DFT results

Compound; Symmetry; Case; Theory; Remark; Result; lab value
L12 Pd3Sn; Pm-3m; (111) surface; DFT-r2SCAN; on (111), nearest to Pd and Sn; "dissociative adsorption barrier of gas-phase H2O (r2SCAN) 0.87 eV; kinetic barrier to dissociation of surface-bound H2O with the r2SCAN meta-GGA 1.17 eV; r2SCAN transition-state energy for H2O dissociation 0.87 eV; dissociative chemisorption energy of H2O with fragments on neighbouring sites at the r²SCAN level 0.00 eV"; -
Cu4CdP10; R3m, rhombohedral; -; DFT-r2SCAN; -; "density 4.02 g cm⁻³; energy relative to the most stable decomposition products 51 meV/atom; atomization energy per atom 3.49 eV per atom; Fermi-level density of states 0.17 per eV per atom"; -
Y4GaSe3; Pm-3m, cubic; -; r²SCAN+rVV10; -; B0 80 GPa; -
Pm2Ga2Se; R-3m, rhombohedral; -; HSE06+D3; -; mean atomic volume 22.4 Å3/atom; -
LiRhGa2; Fm-3m; -; DFT-r2SCAN; -; mean atomic volume 13.6 Å3/atom; volume 13.55 Å³/atom (diffraction)
Ge3AsP2; C2/m; -; DFT-HSE06; -; theoretical band gap 1.09 eV; -
PtAu; R-3m, rhombohedral; -; DFT-r2SCAN; -; ΔEf 0.02 eV per atom; -
CuInOS; C2/m; -; DFT-r2SCAN; -; mean atomic volume 18.1 Å3/atom; -